When a sheet of HfSnS2Se2 [P2/m] (2 layers) is calculated with rev-vdW-DF2, the N(E) within ~0.2 eV of EF is 0.221 states/eV per atom.
We ran PBEsol on the (111) surface of fluorite CdF2 [Fm-3m, no. 225] (thickness t = 9.3 Å) and found that its ionisation energy is 8.26 eV. Measurements on CdF2 (Fm-3m) find an ionisation energy of 11.7 eV (photoemission threshold, Ar-sputtered and annealed surface, UPS).
When KO [P-62m, no. 189] is calculated with SevenNet-l3i5 (machine-learned potential), the volume per atom is 18.9 A^3/atom. Measurements on KO (Cmce) find a volume of 19.10 Å³/atom (diffraction).
When the (11-20) surface of FeCo2 [P-6m2, no. 187] (thickness t = 7.3 Å) is calculated with PBEsol, the electron work function is 4.32 eV.
When the (001) surface of diamond cubic Si [Fd-3m, no. 227] (H-capped slab of thickness 10.9 Å) is calculated with PW91, the ionisation energy is 5.07 eV.
When W_Ta (next to 3 Ag, 3 Cu and 6 Ta) in Ta2AgCu3 [P3m1, no. 156] (W doping level: 25%) is calculated with WC, the N(E) within ~0.4 eV of EF is 0.562 states/eV per atom.
We ran PBEsol on the (100) surface of BaCaZr2O6 [Imm2, no. 44] (thickness t = 11.7 Å) and found that its conduction band minimum below the vacuum level is 1.70 eV.
We ran PET-OMat-S+D3(BJ) (machine-learned potential) on InGa4As4P [I-4, no. 82] and found that its G_VRH is 36.83 GPa, its Young's modulus (Voigt–Reuss–Hill average) is 92.90 GPa, its elastic stiffness c11 is 105.5 GPa, its elastic stiffness c12 is 39.43 GPa, its elastic stiffness c13 is 48.68 GPa and its elastic stiffness c33 is 98.69 GPa.
We ran LDA on SnO2 [P63/mmc] and found that its formation energy from the elements is -1.29 eV/atom. Measurements on SnO2 (tetragonal, P42/mnm) find a formation enthalpy of -581 kJ/mol (293 K).
We ran PBEsol on Sb substituting for W in WMoS2Se2 [P-6m2] (1 in 4) (remark: doubtful) and found that its net spin magnetic moment per cell is 0.001 Bohr magnetons and its largest local spin magnetic moment μ_spin is 0.000 Bohr magnetons.
When a slab model of the (110) surface of AgGaS2 (approximately 8 Å thick, indexed in the ordered unit cell, with O on the outermost S sites) is calculated with PBE, the conduction band minimum below the vacuum level is 4.50 eV.
We ran PBE on the (110) surface of TaNb3 [Fm-3m, no. 225] (thickness t = 4.7 Å) and found that its N(E) within ~0.2 eV of EF is 1.368 states/eV per atom.